We ran r²SCAN on AlS2 in R3m and found that its spin polarisation of the current, negative for the minority spin is 0.00 %, its lowest plasma frequency of any direction is 2.31 eV, its highest plasma frequency of any direction is 7.00 eV, its resistivity times mean free path is 14.8 10⁻¹⁶ Ω m², its resistivity times mean free path, along the best axis is 7.2 10⁻¹⁶ Ω m² and its resistivity times mean free path, along the worst axis is 32.1 10⁻¹⁶ Ω m².

We ran r2SCANh on O4PtTi in Cmmm and found that its theoretical least direct gap is 0.98 eV, its density is 8.05 g/cm³ and its energy above competing phases is 10 meV/atom.

We ran optB86b-vdW on Nd2SbTe5 in Amm2 and found that its volume is 31.0 Å³/atom.

We ran r²SCAN on the NTa3 (01-12) surface in R-3c and found that its surface energy is 2.69 J/m2.

We ran Boltzmann equation in r2SCAN+rVV10, with P's mass set to 74.9 on AsGeP in Pbam (temperature: 300, mass of: P, mass: 74.9) (remark: relaxed again to a volume 9% smaller than its try's) and found that its share of the lattice thermal conductivity that is tunnelling between modes at 300 K by the Boltzmann equation in r2SCAN, with one element's mass changed is 0.45 %, its share of the heat-carrying phonons' scattering that is by four-phonon collisions at 300 K by the Boltzmann equation in r2SCAN, with one element's mass changed is 7.2 %, its free path beyond which half of the heat is carried at 300 K by the Boltzmann equation in r2SCAN, with one element's mass changed is 73.0 nm, its lattice thermal conductivity along a at 300 K by the Boltzmann equation in r2SCAN, with one element's mass changed is 4.69 W/(m K), its lattice thermal conductivity along b at 300 K by the Boltzmann equation in r2SCAN, with one element's mass changed is 1.71 W/(m K) and its lattice thermal conductivity along c at 300 K by the Boltzmann equation in r2SCAN, with one element's mass changed is 35.44 W/(m K).

When AsHgMoPSe2 in P3m1 is calculated with r2SCAN+rVV10, the energy of formation is -0.34 eV/atom.

When AsBO8Si2 in P-4 is calculated with r²SCAN, the energy of formation is -2.32 eV/atom.

When Bi2Na3Sn in P4/mmm is calculated with r2SCAN+rVV10, the least plasma energy over polarisations is 2.53 eV, the ratio of the second-greatest to the greatest of the three principal plasma energies is 1, the share of sunlight that a flat surface absorbs is 24 %, the transmittance of daylight through a film 10 nm thick is 72 %, the plasmonic quality −ε1/ε2 at 1064 nm is 5.89 and the reflectance at 1064 nm is 87 %.

We ran r²SCAN on YCoC2 in Amm2 and found that its volume is 11.9 Å³/atom.

When TiO2-II in Pbcn is calculated with r2SCANh (remark: without LO-TO splitting), the top optical phonon is 840 cm-1. Measurements on TiO2 (rutile, P42/mnm) find a highest zone-centre phonon of 826 cm⁻¹ (Raman).

When the rutile niobium(IV) oxide (210) surface is calculated with r²SCAN, the surface energy is 1.21 J/m2.

When Br3K5O2 in P4/mmm is calculated with BSE on r2SCAN, the linear dichroism of the O K edge is 16.25 Mb and the depth of the O K edge's first peak under the conduction band by the Bethe-Salpeter equation is 3.0 eV.

When δ-gallium monoselenide in P63mc is calculated with DD-r2SCANH with spin-orbit coupling, the theoretical band gap is 2.20 eV. When GaSe (P63mc) is measured, the band gap is 2.3 eV (film, 3 layers, 77 K, scanning tunnelling spectroscopy).

When Re2Os4Ir in P63/mmc is calculated with Meep, on r2SCAN, the wire-grid extinction ratio at 365 nm is 44.9 dB and the wire-grid transmittance at 365 nm is 64 %.

We ran r²SCAN on Fe9Te8 in Fm-3m and found that its volume is 23.4 Å³/atom.

When molybdenum(II) oxide in P42/mmc is calculated with r2SCAN+U, the volume is 14.3 Å³/atom.

We ran r²SCAN on Ga5Sc3 in Pnma and found that its mean ε2 of the transitions between bands from 800 to 2500 nm is 44.9, its mean absorption of a small sphere in water from 700 to 1350 nm is 4.8 μm² per μm³ and its mean absorption of a small sphere in water from 400 to 700 nm is 15.0 μm² per μm³.

When CaMn4O5 in I-4 is calculated with r2SCAN+U, the density is 4.04 g/cm³ and the energy above competing phases is 49 meV/atom.

When Cu3KS2 in P-3m1 is calculated with r2SCAN+rVV10, the net moment is 0.00 μB/atom.

When Cu3Hf in Fm-3m is calculated with r²SCAN, the shear modulus is 28 GPa and the Young's modulus is 80 GPa.

We ran HSE on NaSi2P3 in Cmc21 and found that its energy of formation is -0.25 eV/atom.

We ran r2SCAN+U on O6SnTiTl4 in P21/m and found that its density is 7.31 g/cm³.

When MgIn2P4 in I-42d (temperature: 300, grain: 20, mass of: In, mass: 31.0) is calculated with Boltzmann equation in r2SCAN+rVV10, with In's mass set to 31, the mean lattice thermal conductivity in grains of 20 nm at 300 K by the Boltzmann equation in r2SCAN, with one element's mass changed is 2.12 W/(m K).

We ran r²SCAN on the BeSiSr (10-13) surface in P63/mmc and found that its surface energy is 1.07 J/m2.

We ran rev-vdW-DF2 on PdSSn in Pca21 and found that its net moment is 0.00 μB/atom.

We ran r²SCAN on LuS2 in P-1 and found that its net moment is 0.00 μB/atom.

When the (10-11) surface of CoAl3 in P63/mmc (no spin) is calculated with r²SCAN, the surface energy is 1.69 J/m2.

We ran r²SCAN on the InMgRh (11-21) surface in P-62m and found that its surface energy is 0.99 J/m2.

We ran r²SCAN on Zn4Si in P-3m1 and found that its density is 6.60 g/cm³, its energy above competing phases is 121 meV/atom, its cohesive energy is 1.98 eV/atom and its states at Fermi level is 0.25 per eV per atom.

We ran optB86b-vdW on Ba8O7 in R-3m and found that its energy of formation is -2.55 eV/atom.

When Al3BeF13LiNO2 in R3m is calculated with r2SCAN+rVV10, the volume is 16.3 Å³/atom.

We ran r²SCAN on Mg6N4O5Ti2V in P2/c and found that its density is 4.20 g/cm³, its energy above competing phases is 6 meV/atom and its cohesive energy is 5.57 eV/atom.